First-principles data

We ran LDA on Ge4SSe2Te (Pm) and found that its directional harmonic mean hole mass ⟨1/mh*⟩⁻¹ is 0.303 m₀.
When HFeO2 (Pnma) is measured, a = 9.913, b = 3.013, c = 4.58 Å (298 K, diffraction, on the paper's own axes). When HFeO2 (goethite, Pnma) is measured, the density is 4.37 g/cm³ (from specific gravity). When goethite (HFeO2) (Pnma) (nonmagnetic calculation) is calculated with PBE, the lattice parameter along the a axis is 9.528 Å, the b-axis length is 2.919 Å, the unit cell dimension c is 4.361 Å, the density ρ is 4.866 g/cm³ and the mean nearest-neighbour (NN) spacing is 1.394 Å.